Formula	Space group	experiment	Method	Remark	Volume per atom [A^3/atom]
white tin (Sn)	-	volume = 27.05 Å³/atom (diffraction)	SevenNet-l3i5 (machine-learned potential)	-	28
Br3Sb	#12	Br3Sb (P212121): volume = 34.39 Å³/atom (diffraction)	PBE+D3(BJ)	-	34
Ni2Sc2Sn	#127	volume = 17.00 Å³/atom (diffraction)	DFT (PBE)	-	17
ordered Sn0.25Si0.75	#156	-	DFT-LDA	-	23
ordered Sn0.5Si0.5C	#115	-	revPBE	-	13
α-O5V2	-	volume = 12.80 Å³/atom (292 K, diffraction)	r2SCAN meta-GGA	-	13
OSZn2	#123	-	MACE-MPA-0 (machine-learned potential)	-	13
O9SnSr3Ti2	#65	-	MACE-MPA-0+D3(BJ) (machine-learned potential)	-	13
Ga2BAs3	P3m1	-	PET-OMat-S+D3(BJ) (machine-learned potential)	-	20
Al4AsSb3	R3m	-	DFT (PBEsol)	-	28
C3Hf2Zr	#10	-	DFT (PBEsol)	-	12
Ga2AlN3	P3m1	-	DFT (PBEsol)	-	11
Ag4Br3Cl	P-43m	-	GFN1-xTB (tight binding)	-	31
Al4Fe2LiNi4Zn	#6	-	MACE-MPA-0 (machine-learned potential)	-	12
GeSiTi	#15	-	r2SCAN meta-GGA	-	15
Pd4Se	#114	-	DFT (PBEsol)	-	15
ordered Mg0.75Zn0.25SiN2	#166	-	DFT (PBE)	-	9
CuAu-ordered AlGaAs2	P-4m2	-	DFT (PBEsol)	-	23
ordered InSb0.25As0.25P0.5	#111	-	PET-OMat-S (machine-learned potential)	-	30
SrCuO2	Cmcm	-	MACE-MPA-0 (machine-learned potential)	-	15
Al2InGaO6	R3	-	SevenNet-l3i5 (machine-learned potential)	-	10
O3PbRu	#140	-	SevenNet-0 (machine-learned potential)	-	13
zinc-blende BP	-	volume = 11.77 Å³/atom (diffraction)	PBEsol+D3(BJ)	-	11
Mo2O8TiV	#2	-	CHGNet 0.3.0 (machine-learned potential)	doubtful: it relaxed to a cell whose proportions differ from the given one's by over 8%	11
Mo2AsP	Pmc21	-	PET-OMat-S (machine-learned potential)	-	16
Br3CsMg	#194	-	PET-MAD-S 1.6+D3(BJ) (machine-learned potential)	-	32
ordered SrHf0.5Ti0.5O3	#225	-	MACE-MPA-0 (machine-learned potential)	-	13
AsIn6P2Sb3	#157	-	DFT (PBE)	-	32
As3In5N2	#160	-	PET-OMAD-S (machine-learned potential)	-	23
1T-TiSe2	P-3m1	volume = 21.80 Å³/atom (diffraction)	rev-vdW-DF2	-	21
Fe3Mn	#187	-	DFT (PBEsol)	-	10
BNbO4	#141	volume = 8.81 Å³/atom (diffraction)	DFT (PBE)	-	9